{"compound": "vanadium iron silicide (V₂Fe₃Si)", "space_group": "P6₃/mmc", "system": "(10-10) face, 4.0 Å film", "method": "PBEsol+DMFT", "largest lasting moment of a d shell in the paramagnet [μB]": 2.385, "largest instantaneous moment of a d shell [μB]": 2.613}
{"compound": "manganese nickel nitride (MnNiN₂)", "space_group": "I-42d", "method": "MACE-MPA-0 (machine-learned potential)", "shear modulus (Hill average) [GPa]": 37.56, "Young's modulus (Hill average) [GPa]": 102.9, "elastic constant C11 [GPa]": 164.6, "elastic constant C12 [GPa]": 102.4, "elastic constant C13 [GPa]": 116.6, "elastic constant C33 [GPa]": 196.7}
{"compound": "SnGe₂Se₂Te", "space_group": "Cmc2₁", "system": "(100) face, 8.7 Å film", "method": "N12-SX", "calculated smallest direct gap [eV]": 1.256}
{"compound": "H-type La₂Si₂O₇", "space_group": "P-1", "system": "neutral silicon monovacancy (V_{Si}) (site 1 of 4), 44-atom cell, from the pure elements", "method": "PET-OMat-S (machine-learned potential)", "defect formation energy [eV]": 11.1}
{"compound": "yttrium aluminum antimonide (Y₆AlSb₂)", "space_group": "P-62m", "system": "neutral interstitial carbon atom (Cᵢ), 27-atom cell", "method": "DFT-LDA", "density of states within about 0.4 eV of the Fermi level [states/eV per atom]": 1.213}
{"compound": "B2 AlIr", "space_group": "Pm-3m", "system": "lead dopant on an aluminum site (Pb_{Al}), 6.25% Pb", "method": "TM", "density of states within about 0.4 eV of the Fermi level [states/eV per atom]": 0.505}
{"compound": "intermetallic MgSc₂Sn", "space_group": "P4/mmm", "system": "neutral magnesium-on-scandium antisite (Mg_{Sc}), 32-atom cell", "method": "HSE06 hybrid DFT", "density of states within about 0.4 eV of the Fermi level [states/eV per atom]": 0.703}
{"compound": "stannite-type SnCdCu₂Se₄", "system": "titanium dopant on a tin site (Ti_{Sn}), 1 in 4", "method": "r2SCAN meta-GGA", "lattice constant a [Å]": 5.835, "lattice constant c [Å]": 11.38, "mean distance from the doped site to its 4 nearest neighbours [Å]": 2.428, "change in volume per atom [%]": -1.393}
{"compound": "Mg2PtGaO6", "space_group": "R3", "system": "Ge substituting for Ga, 1 in 4", "method": "r2SCAN meta-GGA", "lattice constant a [Å]": 5.097, "lattice constant c [Å]": 13.53, "mean distance from the doped site to its 6 nearest neighbours [Å]": 1.930, "change in volume per atom [%]": -0.509}
{"compound": "francium lithium tungsten oxide (FrLiWO₄)", "space_group": "I-4", "system": "neutral tungsten monovacancy (V_{W}), 28-atom cell", "method": "HSE12", "remark": "doubtful: the cell's symmetry or starting geometry may have kept it from a lower structure", "calculated widest gap near the Fermi level [eV]": 3.518, "calculated gap between filled and empty levels [eV]": 3.518, "net spin moment of the cell [μB]": 6, "largest spin moment on one atom [μB]": 1.307}
{"compound": "BiGaO3", "space_group": "Pcca", "method": "r2SCAN meta-GGA", "lattice constant a [Å]": 5.444, "lattice constant b [Å]": 5.155, "lattice constant c [Å]": 9.965, "density [g/cm³]": 7.760, "mean distance to the nearest neighbour [Å]": 1.923, "mean distance from Ga to its 4 nearest neighbours [Å]": 1.864, "expt.": "a = 5.416, b = 5.133, c = 9.937 Å (time-of-flight neutron powder diffraction, on the paper's own axes)"}
{"compound": "intermetallic TaW₂Mo", "space_group": "Imm2", "system": "(010) face, 11.2 Å film", "method": "r2SCAN+SOC", "work function [eV]": 4.8}
{"compound": "intermetallic PtSn₂", "space_group": "P2₁/c", "system": "(001) face, 12.0 Å film", "method": "r2SCAN meta-GGA", "density of states within about 0.2 eV of the Fermi level [states/eV per atom]": 0.369}
{"compound": "intermetallic Sc₄Ru₂PdGa", "space_group": "R-3m", "system": "copper dopant on a ruthenium site (Cu_{Ru}), 1 in 8", "method": "r2SCAN meta-GGA", "density of states within about 0.4 eV of the Fermi level [states/eV per atom]": 0.486}
{"compound": "intermetallic Y₃Ir₂In₄", "space_group": "P-6", "system": "neutral yttrium monovacancy (V_{Y}), 27-atom cell, from the pure elements", "method": "HSE06 hybrid DFT", "remark": "doubtful: it includes the strain energy of another functional's geometry", "defect formation energy [eV]": 3.9}
{"compound": "SrAg2InGa", "space_group": "Imm2", "system": "neutral Ga interstitial, 25-atom cell", "method": "HSEsol", "density of states within about 0.4 eV of the Fermi level [states/eV per atom]": 0.343}